First-principles data

PBEsol predicts that Au4Cr in No. 87 has an E_form of 0.05 eV per atom. When unstrained Mo (Im-3m) is measured, the volume is 15.58 Å³/atom (diffraction). r²SCAN-L gives Mo in No. 229 (under biaxial strain of -2.25% in the (111) plane) a V/N of 15.5 Å³/atom. r2SCAN gives Ga2Ti5HfO2 in No. 38 (remark: doubtful) an average distance from the Hf site to its 2 nearest neighbors of 2.206 Å. PBEsol predicts that Sn2Cu3Co3 in No. 47 has an incompressibility of 168 GPa.